Calculated properties

We ran PBE on Cs2PbSnBr6 (P4/mmm) (+2.4% uniaxial strain along [100]) and found that its cell parameter along the c axis is 11.87 Å, its mass per unit volume is 4.135 g cm⁻³, its mean nearest-neighbour distance is 3.213 Å, its shortest Sn–neighbor distance in the first coordination shell is 2.928 Å, its d_max from Sn to its first coordination shell is 3.051 Å and its average strain perpendicular to the loading direction is -0.321 %.
When hexagonal tungsten(VI) oxide (#191) ((10-10) plane strained biaxially by -1%) is calculated with PBEsol, the cell parameter along the c axis is 3.770 Å, the mass per unit volume is 6.498 g cm⁻³, the mean nearest-neighbour distance is 1.893 Å, the shortest O–neighbor distance in the first coordination shell is 1.885 Å, the d_max from O to its first coordination shell is 1.907 Å and the lattice strain Δd/d0 of the (10-10) planes is 0.326 %. Experiment gives unstrained WO3 (P21/c) a density of 7.16 g/cm³. Experiment gives unstrained WO3 (P6/mmm) a = 7.298, c = 3.899 Å (powder, diffraction).